First-principles data

Hf<sub>2</sub>Ti<sub>2</sub>O in P-3m1
functional: DFT (r2SCAN)
lattice constant a: 3.107 Å
lattice constant c: 9.827 Å
density: 9.473 g/cm³
mean distance to the nearest neighbour: 2.554 Å

AgCuZnSnSe<sub>4</sub> in I-4
functional: DFT (r2SCAN)
lattice constant a: 5.835 Å
lattice constant c: 11.59 Å
density: 5.651 g/cm³
mean distance to the nearest neighbour: 2.476 Å

PdTe2 in P-3m1
functional: DFT (r2SCAN)
lattice constant a: 4.068 Å
lattice constant c: 5.257 Å
density: 7.969 g/cm³
mean distance to the nearest neighbour: 2.719 Å
shortest distance from Te to its first shell of neighbours: 2.719 Å
longest distance from Te to its first shell of neighbours: 2.719 Å
measured: a = 4.037, c = 5.132 Å (merenskyite), density 8.33 g/cm³ (Cd(OH)2 (C6) type, single crystal, pycnometry)

LiZnAs in Cmc2<sub>1</sub>
functional: hybrid DFT (HSE06)
lattice constant a: 4.158 Å
lattice constant b: 7.198 Å
lattice constant c: 6.748 Å
density: 4.843 g/cm³
mean distance to the nearest neighbour: 2.569 Å
mean distance from As to its 7 nearest neighbours: 2.589 Å
measured: LiZnAs (zincblende, F-43m): density 4.58 g/cm³

Mg3BN3 in P63/mmc, +1% biaxial strain in the (11-20) plane
functional: hybrid DFT (HSE06)
lattice constant a: 3.549 Å
lattice constant c: 16.19 Å
density: 2.387 g/cm³
mean distance to the nearest neighbour: 1.744 Å
shortest distance from Mg to its first shell of neighbours: 2.039 Å
longest distance from Mg to its first shell of neighbours: 2.147 Å
measured: Mg3BN3 (hexagonal, Mg3BN3(I), low-pressure phase, P63/mmc): density 2.4 g/cm³ (calculated from lattice parameters); unstrained Mg3BN3 (P63/mmc): a = 3.545, c = 16.035 Å (diffraction)

Cu3Au-type Pt<sub>3</sub>Pb
functional: DFT (r2SCAN)
lattice constant a: 4.093 Å
density: 19.19 g/cm³
mean distance to the nearest neighbour: 2.894 Å
measured: a = 4.05 Å (AuCu3 I type (L1_2))

BaSr<sub>2</sub>Zn<sub>3</sub>O<sub>6</sub> in C2, external pressure of 3 GPa
functional: DFT (r2SCAN)
lattice constant a: 9.946 Å
lattice constant b: 5.674 Å
lattice constant c: 6.479 Å
density: 5.495 g/cm³
mean distance to the nearest neighbour: 2.049 Å
shortest distance from Zn to its first shell of neighbours: 1.895 Å

wurtzite BSb
functional: DFT (r2SCAN)
lattice constant a: 3.694 Å
lattice constant c: 6.102 Å
density: 6.105 g/cm³
mean distance to the nearest neighbour: 2.267 Å
mean distance from Sb to its 4 nearest neighbours: 2.271 Å